MgZr3 [Pm-3m] | DFT-r2SCAN | volume: 22.5 Å³/atom
C4Nb3Ta [Pmmm, orthorhombic] | DFT-PBEsol | volume: 11.0 Å³/atom
ideal β-cristobalite O2Si | CHGNet 0.3.0+D3(BJ) (machine-learned potential) | volume: 17.2 Å³/atom [experiment: volume 15.04 Å³/atom (diffraction)]
Rh2Th [P63/mmc, hexagonal] | DFT-PBEsol | volume: 18.4 Å³/atom [experiment: volume 18.09 Å³/atom (diffraction)]
Tl2ZnZrS4 [C2/m] | MACE-MPA-0 (machine-learned potential) | volume: 24.0 Å³/atom
InAlPSb [R3m], +1.5% biaxial strain in the (0001) plane | SevenNet-0 (machine-learned potential) | volume: 27.9 Å³/atom
MoN2W [Imm2, orthorhombic], (010)-plane biaxial strain: +0.8% | PET-OMAD-S (machine-learned potential) | volume: 10.0 Å³/atom
MgO5Zn4 [R-3m, rhombohedral], (0001)-plane biaxial strain: -1% | DFT-r2SCAN | volume: 9.6 Å³/atom
C2SiTi [Cm, monoclinic], (001)-plane biaxial strain: -1.6% | DFT-PBE | volume: 11.6 Å³/atom
CsHClF [Ima2], -1.5% biaxial strain in the (010) plane | DFT-PBEsol | volume: 23.7 Å³/atom
bcc Fe [Im-3m, cubic] | AM05 | volume: 10.8 Å³/atom [experiment: volume 11.78 Å³/atom (298 K, diffraction)]
Au5Ca [F-43m, cubic], (111)-plane biaxial strain: -1% | CHGNet 0.3.0 (machine-learned potential) | volume: 20.3 Å³/atom